Computed values

Q: What does HSE06 hybrid DFT give for A15 niobium-three-tin (+1.6% uniaxial strain along [001], other dimensions held)?
A: The theoretical energy gap is 0.00 eV.
Experimentally, unstrained Nb3Sn (A15, Pm-3n) has a band gap of 0 eV (a metal, no gap).

Task: estimate the HSE06 hybrid DFT result for orthorhombic HfZr2Rh6Ga3 (Immm).
Answer: theoretical energy gap 0.00 eV

Task: estimate the HSE06+D3(BJ) result for MgZn2Cl6 (C2/m).
Answer: mean atomic volume 21.0 Å³/atom

Task: estimate the r2SCAN meta-GGA result for KRb3Pt2H4 (P-4m2) (-1.6% uniaxial strain along [100]).
Answer: wavenumber of the lowest-lying optical phonon at the Brillouin zone centre (negative if imaginary) 34.56 cm-1, ε_∞ (isotropic average) 3.227 and directionally averaged long-wavelength refractive index 1.796

Q: What does HSE06 hybrid DFT give for anti-CdI2-type Ti2O (P-3m1) (-1% uniaxial strain along [1-100])?
A: The mean atomic volume is 11.9 Å³/atom.

Task: estimate the TM result for tetragonal Mg2Rh2P (P4/mbm).
Answer: theoretical energy gap 0.00 eV

Q: What does r2SCAN+SOC give for trigonal AuSbAs (P3m1)?
A: The near-Fermi-level density of states (DOS, window half-width ≈ 0.2 eV) is 0.432 states/eV per atom and the mean carrier speed at the Fermi energy is 9.801 10⁵ m/s.

Task: estimate the DFT (PBEsol) result for CsRbHgGeSe4 (I-4) (remark: doubtful: the cell is unstable against strain in DFT).
Answer: elastic tensor component C11 37.30 GPa, elastic tensor component C12 29.07 GPa, elastic tensor component C13 14.86 GPa, elastic tensor component C33 22.20 GPa and elastic tensor component C44 7.49 GPa

Q: What does DFT (PBEsol) give for tetragonal SrZn3Al4 (P4/mmm)?
A: The formation energy is -0.17 eV per atom.

Task: estimate the PBEsol on HSE06 bands with spin–orbit coupling result for cubic KNaSrSn (F-43m).
Answer: one-third of the trace of the electron mobility tensor at 300 K 126.8 cm²/(V s) and direction-averaged hole drift mobility at 300 K 13.47 cm²/(V s)

Q: What does WC give for Nb5Fe (Cmmm)?
A: The near-Fermi-level density of states (DOS, window half-width ≈ 0.2 eV) is 0.778 states/eV per atom.

Task: estimate the HSE06 hybrid DFT result for tetragonal LuScAs2O8 (I-4).
Answer: Γ-point frequency of the computational cell's topmost phonon branch 840.0 cm-1 and ΔH_mix relative to LuAsO4 (I41/a) and ScAsO4 (I41/a) 8.989 meV atom⁻¹

Task: estimate the DFT (PBEsol) result for hexagonal CaPd5 (P6/mmm).
Answer: calculated density 9.065 g/cm^3, ⟨d_NN⟩ 2.708 angstrom, cell parameter a 5.256 angstrom, c lattice constant 4.382 angstrom and average distance from the Ca site to its 18 nearest neighbors 3.292 angstrom
In experiments on it, a = 5.147, c = 4.224 Å (diffraction).

Task: estimate the DFT (PBEsol) result for triclinic ordered LiIn0.5Ga0.5S1.5Se0.5 (P1).
Answer: effective mass of electrons 0.28 mₑ

Task: estimate the DFT (PBEsol) result for Ti4Pt4Si3Ge (P-43m).
Answer: m_h* (harmonic average over directions) 0.726 mₑ, Voigt–Reuss–Hill shear modulus 71.53 GPa, E_Hill 189.2 GPa, Γ-point frequency of the computational cell's topmost phonon branch 362.8 cm-1, ΔH_mix relative to TiPtGe (F-43m) and TiPtSi (F-43m) -0.779 meV atom⁻¹ and ν (Hill average) 0.322

Task: estimate the DFT-LDA result for 2H-stannic sulfide (P-3m1) (+2.25% shear strain between [0001] and [11-20]) (remark: doubtful: it relaxed to a cell whose proportions differ from the given one's by over 8%).
Answer: strain energy E_s 0.571 meV atom⁻¹ and shearing stress 0.356 GPa